Crystal  Symmetry  System  experiment  Theory  Result
ZrF4  Fdd2  -  ZrF4 (P42/m): volume = 12.04 Å³/atom (293 K, diffraction)  PBEsol  V/N 15.3 Å3/atom
Ge2Nb2ScY  P4mm  -  -  BEEF-vdW  formation energy from the elements -0.61 eV/atom
Al6CuRu  Cmmm  -  -  PBEsol  density of states within about 0.2 eV of the Fermi energy 0.391 states/eV per atom
HLiO3Sc2  Immm  -  -  PBEsol+U  directionally averaged hole effective mass (harmonic mean) 0.682 m₀
GaNaO4Sn  I-4  -  -  PBEsol  Debye temperature from elastic constants 277.5 K
Ti3VMo2Ru2N4  C2  -  -  PET-MAD-S 1.6 (machine-learned potential)  V/N 11.6 Å3/atom
cubic scandium fluoride  -  -  -  PET-OMat-S (machine-learned potential)  highest phonon frequency at q = 0 for the cell used in the calculation 623.1 cm-1
HfO8SiZr2  I-42m  at a pressure of 5 GPa  -  PBEsol  minimum optical phonon frequency ω_min at the Γ point (imaginary modes negative) 131.1 cm-1; mean electronic dielectric constant ε∞ 4.933; isotropically averaged refractive index n(λ → ∞) 2.221; extraordinary minus ordinary refractive index -0.078
zirconium disilicide  Cmcm  -  -  r2SCAN  distance from silicon to the furthest atom in its first coordination sphere 2.980 Å
W2RhAl  I4/mmm  -  -  r2SCAN  V/N 14.9 Å3/atom
PbSSeSn  C2/m  -  -  LDA  formation energy from the elements -0.49 eV/atom
BaCu2GeS3Se  P1  ε_biax = +2% in the (100) plane  -  rVV10  computed direct band gap 0.942 eV
HgS6Te2Zn7  P3m1  ε_biax = +1% in the (0001) plane  -  PBEsol  minimum optical phonon frequency ω_min at the Γ point (imaginary modes negative) 21.73 cm-1; average lattice thermal conductivity at 300 K 3.754 W/(m·K); phonon thermal conductivity κph in the plane normal to c at 300 K 4.620 W/(m·K); isotropic average of the lattice thermal conductivity tensor at 300 K in the absence of isotopic disorder 3.850 W/(m·K)
MgNY3  Pm-3m  ε_biax = +3% in the (001) plane  -  r2SCAN  computed energy band gap 0.00 eV
Mg6SeTe5  R3  -  -  MACE-MPA-0+D3(BJ) (machine-learned potential)  minimum optical phonon frequency ω_min at the Γ point (imaginary modes negative) 34.39 cm-1
Ca4BiTe2Br  I4/mmm  -  -  MACE-MPA-0 (machine-learned potential)  V/N 32.9 Å3/atom